With PBEsol, we obtain for a free-standing 2D crystal of CdMnCl4 (+2.4% biaxial strain in its plane) a largest local magnetic moment (spin contribution) of 4.336 μ_B, an energy relative to the unstrained structure of 4.838 meV atom⁻¹ and a mean normal membrane stress (tension positive) of 0.978 N/m.

Calculations on Sn2PO4Cl (Ama2) with PBEsol yield a direction-averaged hole mass mh (harmonic mean) of 0.656 m_e.

Calculations on TaTi3Si4 (Pmmm) with LDA yield an atomic volume of 14.2 Å³/atom.

With PBE, we obtain for Mn2SSe (R-3m) (no spin) an atomic volume of 14.1 Å³/atom.

Calculations on HfTi3O8 (Cm) (-2.25% biaxial strain in the (001) plane) with PBE yield a lattice parameter a of 12.37 angstrom, a b of 3.772 angstrom, a lattice constant c of 8.931 angstrom, a crystal density of 4.919 g cm⁻³, a mean distance to the closest neighbouring atom of 1.851 angstrom and a shortest Ti–neighbor distance in the first coordination shell of 1.752 angstrom.

In the lab, BN (P63mc) shows a density of 3.49 g/cm³ (w-BN, wurtzite-like) and a = 2.55 Å (wurtzite, 300 K). With PBE, we obtain for w-boron nitride a crystal density of 3.450 g cm⁻³, a mean distance to the closest neighbouring atom of 1.568 angstrom, a lattice parameter a of 2.555 angstrom, a lattice constant c of 4.225 angstrom and a ⟨d⟩ from the B site to its 4 NNs of 1.571 angstrom.

Calculations on Ga4NSb3 (P-4m2) (on the lattice of In4NSb3) with PBEsol yield a mean distance to the closest neighbouring atom of 2.604 angstrom and a d_avg (Ga site to first-shell neighbours) of 2.627 angstrom.

Measurements on CO2 (Pa-3) find a volume of 14.82 Å³/atom (150 K, diffraction). With r²SCAN, we obtain for CO2 (P42/mnm) an atomic volume of 9.1 Å³/atom.

With PBE, we obtain for HfTaCo6Al4 (Pmm2) a near-Fermi-level density of states (DOS, window half-width ≈ 0.4 eV) of 0.513 states/eV per atom, a spin polarization near EF of 23.61 % and a largest local magnetic moment (spin contribution) of 0.607 μ_B.

Calculations on a free-standing 2D crystal of HfZrTiS6 with PBEsol yield a CBM effective mass of 0.53 m_e.

With MACE-MPA-0 (machine-learned potential), we obtain for ScTaN2 (P6_3/mmc) (+1.5% shear strain between [11-20] and [0001]) an energy relative to the unstrained structure of 1.422 meV atom⁻¹ and a shear stress σs of 2.800 GPa.

Experiment gives Ni0.5Pt0.5 (alloy, Fm-3m) an ordered moment of 0.28 μB (for Ni, magnetic diffuse neutron scattering). With LDA, we obtain for PtNi (R-3m) a near-Fermi-level density of states (DOS, window half-width ≈ 0.2 eV) of 1.586 states/eV per atom, a Fermi velocity averaged over the Fermi surface of 3.248 10⁵ m/s, a spin polarization near EF of -53.50 % and a largest local magnetic moment (spin contribution) of 0.694 μ_B.

With LDA, we obtain for VNb2TaO8 (P2/m) a total magnetic moment per atom of 0.20 μ_B/atom.

In experiments on WO3 (P21/c), the smallest direct gap is 3.5 eV (direct optical gap, photoelectrochemical). Calculations on WO3 (P4/nmm) with HSE06@PBE yield a computed min. direct gap of 2.211 eV.

Calculations on In2GaAsSb2 (P3m1) (+1% uniaxial strain along [1-100]) with PET-OMat-S (machine-learned potential) yield a lowest ω_opt(Γ) (< 0 if imaginary) of 32.09 cm^-1.

Calculations on Ti3Ir3GeSi2 (P-6) with MACE-MPA-0 (machine-learned potential) yield a formation energy from the elements of -0.88 eV/atom.

With GFN1-xTB (tight binding), we obtain for Ga4Al2P5Sb (Cm) (-1.6% biaxial strain in the (010) plane) an energy relative to the unstrained structure of 5.123 meV atom⁻¹ and an average in-plane stress (tensile positive) of -2.271 GPa.

With PBE, we obtain for Li2TaSbO6 (R-3) a direction-averaged hole mass mh (harmonic mean) of 2.124 m_e, a Voigt–Reuss–Hill shear modulus of 101.8 GPa, a Hill-averaged Young's modulus of 248.4 GPa, a c11 of 274.4 GPa and a c12 of 54.92 GPa.

Calculations on MgMnGe2N4 (Cm) with LDA (remark: not the ground state) yield a computed band gap Eg of 0.00 eV.

Calculations on In2AsSb (P-4m2) (on the lattice of In2PSb) with PBE yield a mean distance to the closest neighbouring atom of 2.697 angstrom and a ⟨d⟩ from the As site to its 4 NNs of 2.666 angstrom.

With r2SCAN+rVV10, we obtain for SnMoS4 (P-6m2) (+4.5% uniaxial strain along [0001]) an atomic volume of 21.0 Å³/atom.

In the lab, CaSO4 (Cmcm) shows an electronic permittivity of 2.5 (anhydrite, polycrystal, optical frequencies) and a refractive index of 1.57 (anhydrite). With PBEsol, we obtain for anhydrite (calcium sulfate) (Cmcm) a lowest ω_opt(Γ) (< 0 if imaginary) of 57.60 cm^-1, an orientationally averaged electronic relative permittivity εr,∞ of 2.743 and a zero-frequency electronic refractive index (directional average) of 1.656.

Calculations on rock-salt MgS (Fm-3m) with PBE+SOC yield a Voigt–Reuss–Hill shear modulus of 52.22 GPa, a Hill-averaged Young's modulus of 127.1 GPa, a c11 of 140.6 GPa, a c12 of 41.86 GPa and a c44 of 54.21 GPa.

With GFN1-xTB (tight binding), we obtain for HfTi6N7 (I4/mmm) (+1% biaxial strain in the (001) plane) an energy relative to the unstrained structure of 2.875 meV atom⁻¹ and an average in-plane stress (tensile positive) of 4.093 GPa.